Computed values

We ran GGA-PBE on In5AlN3As3 (space group Cm, #8) (+1.5% strain applied along the [010] axis) and found that its mean density of states in a window of roughly ±0.4 eV centred on EF is 0.060 states/eV per atom, its E_strained − E_unstrained is 1.130 meV/atom and its uniaxial stress (tension positive) is 1.300 GPa. We ran SCAN on Zr3Al3C5 (space group P63/mmc, #194) and found that its mean density of states in a window of roughly ±0.4 eV centred on EF is 0.086 states/eV per atom. We ran r2SCAN+rVV10 on hexagonal Ta5Si3 (space group P63/mcm, #193) (biaxially strained by +1% in the (0001) plane) and found that its mean density of states in a window of roughly ±0.4 eV centred on EF is 0.596 states/eV per atom. When PtNiGe (space group Pm, #6) (biaxially strained by +1.6% in the (010) plane) is calculated with GGA-PBE, the mean density of states in a window of roughly ±0.4 eV centred on EF is 0.284 states/eV per atom, the E_strained − E_unstrained is 0.799 meV/atom and the mean in-plane stress σ∥ (positive = tensile) is 0.613 GPa. We ran PW91 on Ba2CaTa3O9 (space group P4/mmm, #123) (at the lattice parameters of Sr2CaTa3O9) (remark: doubtful) and found that its mean density of states in a window of roughly ±0.4 eV centred on EF is 0.218 states/eV per atom. When Pd2Se3S (space group P21) (+1% biaxial strain in the (001) plane) is calculated with rev-vdW-DF2, the mean density of states in a window of roughly ±0.4 eV centred on EF is 0.277 states/eV per atom, the E_strained − E_unstrained is 1.408 meV/atom and the mean in-plane stress σ∥ (positive = tensile) is 1.147 GPa. When Ti2WVO8 (space group Cmmm, #65) is calculated with optB88-vdW (remark: not the ground state), the mean density of states in a window of roughly ±0.4 eV centred on EF is 0.487 states/eV per atom, the spin polarization near EF is 45.47 % and the largest atomic spin magnetic moment is 1.925 μ_B. We ran WC on RbTa2O5 (space group Pmmn, #59) (at the lattice parameters of RbV2O5) and found that its mean density of states in a window of roughly ±0.4 eV centred on EF is 0.201 states/eV per atom. We ran r2SCAN+rVV10 on Sn3Nb3C4Ge2 (space group P3m1, #156) and found that its mean density of states in a window of roughly ±0.4 eV centred on EF is 0.436 states/eV per atom. When ordered W0.125Mo0.875N (space group Cm, #8) (at 9 gigapascals) is calculated with revPBE, the mean density of states in a window of roughly ±0.4 eV centred on EF is 0.401 states/eV per atom. We ran PBEsol+D3(BJ) on Na2Ga2Se3Te (space group P3m1) (on the lattice of In2Ga2Se3Te) and found that its mean density of states in a window of roughly ±0.4 eV centred on EF is 0.604 states/eV per atom. We ran GGA-PBEsol on SbNb2AsO10 (space group Pm, #6) (at the lattice parameters of SbNb2VO10) (remark: doubtful) and found that its mean density of states in a window of roughly ±0.4 eV centred on EF is 0.100 states/eV per atom. We ran r²SCAN on Ga6SbBi5 (space group Cm, #8) (uniaxial strain ∥ [010]: -4.5%, transverse dimensions constant) and found that its mean density of states in a window of roughly ±0.4 eV centred on EF is 0.055 states/eV per atom. When NiIn4 (space group Ccce, #68) (biaxially strained by -1% in the (001) plane) is calculated with GGA-PBE, the mean density of states in a window of roughly ±0.4 eV centred on EF is 0.502 states/eV per atom. We ran GGA-PBEsol on Al3B5As8 (space group Pm, #6) and found that its mean density of states in a window of roughly ±0.4 eV centred on EF is 0.208 states/eV per atom. When Pt5Al3 (space group Pbam, #55) (biaxially strained by +1.2% in the (001) plane) is calculated with GGA-PBE, the mean density of states in a window of roughly ±0.4 eV centred on EF is 0.269 states/eV per atom. When VHfSSe3 (space group P3m1, #156) (FM spin arrangement) is calculated with PBE+D3(BJ), the mean density of states in a window of roughly ±0.4 eV centred on EF is 0.418 states/eV per atom, the spin polarization near EF is 56.55 % and the largest atomic spin magnetic moment is 1.166 μ_B. We ran RPBE on HfWO4 (space group Pc) (remark: doubtful: the average over energy may be far from the value at the Fermi level itself, and can even change the other way) and found that its mean density of states in a window of roughly ±0.4 eV centred on EF is 0.361 states/eV per atom. When MnZn4 (space group Im-3m) (+2% uniaxial strain along [001]) is calculated with GGA-PBE (remark: not the ground state; doubtful), the mean density of states in a window of roughly ±0.4 eV centred on EF is 0.719 states/eV per atom. When Si7C3Ge4 (space group Imm2, #44) (at 2.5 gigapascals) is calculated with GFN1-xTB (tight binding), the mean density of states in a window of roughly ±0.4 eV centred on EF is 0.069 states/eV per atom. When wolframite-type FeWO4 (FM spin arrangement) is calculated with r²SCAN, the mean density of states in a window of roughly ±0.4 eV centred on EF is 0.407 states/eV per atom, the spin polarization near EF is -99.40 % and the largest atomic spin magnetic moment is 3.715 μ_B. Experimentally, FeWO4 (P2/c) has an ordered moment of 4.75 μB (for Fe, 30 K, neutron powder diffraction). We ran GGA-PBEsol on ZrTiSi4 (space group C2/m) (-0.5% biaxial strain in the (010) plane) and found that its mean density of states in a window of roughly ±0.4 eV centred on EF is 0.289 states/eV per atom, its E_strained − E_unstrained is 0.602 meV/atom and its mean in-plane stress σ∥ (positive = tensile) is -1.266 GPa. We ran GGA-PBE on Au2PdIn3Sn6 (space group Cm, #8) (biaxially strained by +1.5% in the (100) plane) and found that its mean density of states in a window of roughly ±0.4 eV centred on EF is 0.423 states/eV per atom. When NbWS4 (space group P-3m1) (-0.75% biaxial strain in the (0001) plane) is calculated with GFN1-xTB (tight binding), the mean density of states in a window of roughly ±0.4 eV centred on EF is 0.497 states/eV per atom.